formula	space group	case	functional	remark	result	observed
Ag3MgPd2	#191	-	GGA-PBEsol	without LO-TO splitting	highest zone-center phonon 293 cm-1	-
GaInSb2	#31	-	r²SCAN	-	lowest optical phonon at the zone centre (negative if imaginary) 31.22 cm⁻¹; mean lattice thermal conductivity at 300 K 12.00 W/(m K); mean lattice thermal conductivity at 300 K with a single isotope of each element 12.11 W/(m K)	Ga0.5In0.5Sb (alloy, F-43m): thermal conductivity 0.053 W/(cm K) (polycrystal, 300 K)
HfS4Sn	#156	+4.5% [1-100] uniaxial strain	LDA	-	calculated smallest direct gap 1.586 eV	-
CuHg2GaTe3S	Cm	-	PET-OMat-S (machine-learned potential)	-	formation energy -0.23 eV/atom	-
Al2Cu4Y	#139	-	LDA	doubtful: it includes the strain energy of another functional's geometry	formation energy -0.36 eV/atom	-
chalcopyrite CuInSe2	I-42d	-	r²SCAN+rVV10	-	volume 24.2 Å³/atom	volume 24.26 Å³/atom (diffraction)
C3Ti2W2	#139	-	HSE	-	density of states within about 0.2 eV of the Fermi level 0.381 states/eV per atom	-
Li3NbS3Te	#160	+1% isotropic strain within the (0001) plane	DSH	-	calculated band gap 4.37 eV	-
AlPd6Ta	#123	-	EAM (force field)	-	bulk modulus 150 GPa	-
PdPt3Si4Ti2Zr2	#42	-	r²SCAN	-	electron effective mass 0.66 m_e	-
MgLa2GeO6	R-3	-	r²SCAN	-	lowest optical phonon at the zone centre (negative if imaginary) 42.44 cm⁻¹	-
CaMgSe2	P4/mmm	-	B1WC	-	calculated band gap 2.27 eV	-